PET-OMAD-S (machine-learned potential) gives Ti2PdNi3Al2 (P3m1) (+2% strain applied along the [1-100] axis) a volume of 13.7 Å³/atom.
WC predicts that HgFe (P4/mmm) (remark: not the ground state) has a volume of 16.1 Å³/atom.
HSE06 gives CoIn2 (Fm-3m) (remark: doubtful: a missing or small moment may come from starting with too little spin, or none) a volume of 19.2 Å³/atom. When CoIn2 (Fddd) is measured, the volume is 18.46 Å³/atom (diffraction).
MACE-MPA-0 (machine-learned potential) gives MgLaYAl (P-43m) a volume of 27.2 Å³/atom.
HISS gives Sc3UCo6Ge2 (P3m1) (ε_biax = +2% in the (0001) plane) a volume of 14.1 Å³/atom.
PBEsol predicts that CdZnS2 (Pna2_1) has a volume of 21.8 Å³/atom.
PET-OMat-S (machine-learned potential) gives In2Ga2Al3Sb7 (R3m) a volume of 31.9 Å³/atom.
EAM (force field) gives PtAg3Cu4 (Pmm2) (ε_biax = +0.5% in the (100) plane) a volume of 14.4 Å³/atom.
PBEsol predicts that Zr2WTi2C5 (R-3m) (at p = 8 GPa) has a volume of 10.7 Å³/atom.
MACE-MPA-0 (machine-learned potential) gives Fe2Pd3Pt2Ni (Amm2) a volume of 14.2 Å³/atom.
HISS gives plutonium monosilicide (Pnma) a volume of 22.8 Å³/atom. Experiment gives it a volume of 21.85 Å³/atom (diffraction).
r2SCAN gives HfZr2Cu (P4/mmm) a volume of 20.0 Å³/atom.
HSE06 predicts that RbNaZnS2 (C2/c) has a volume of 25.8 Å³/atom.
r2SCAN predicts that Ga4SbN3 (P6_3mc) has a volume of 15.0 Å³/atom.
PBEsol gives RuCo2Ni2Si10 (R3m) (at 12 GPa) a volume of 12.4 Å³/atom.
r2SCAN predicts that In2AlGa5P6Bi2 (Pm) has a volume of 24.3 Å³/atom.
MACE-MPA-0 (machine-learned potential) gives CaBiSbB2O7 (R3) a volume of 13.0 Å³/atom.
r2SCAN predicts that HfFeRhIn (P4/nmm) has a volume of 15.6 Å³/atom.
r2SCAN predicts that Au4In3Sb (P2/c) has a volume of 22.1 Å³/atom.
WC gives YCuO3 (R-3c) a volume of 10.6 Å³/atom.
r2SCAN gives TaNi4Al5 (P4/mmm) (ε_biax = +1% in the (001) plane) a volume of 12.8 Å³/atom.
r2SCAN gives Ge3Sn8C (P3m1) (+3% biaxial strain in the (0001) plane) a volume of 30.2 Å³/atom.
PBEsol predicts that L10 FeNi (P4/mmm) (-1.2% uniaxial strain along [001]) has a volume of 10.7 Å³/atom. In experiments on unstrained FeNi (P4/mmm), the volume is 11.49 Å³/atom (diffraction).
r2SCAN+D3(BJ) predicts that TiSHCl (R3m) has a volume of 14.5 Å³/atom.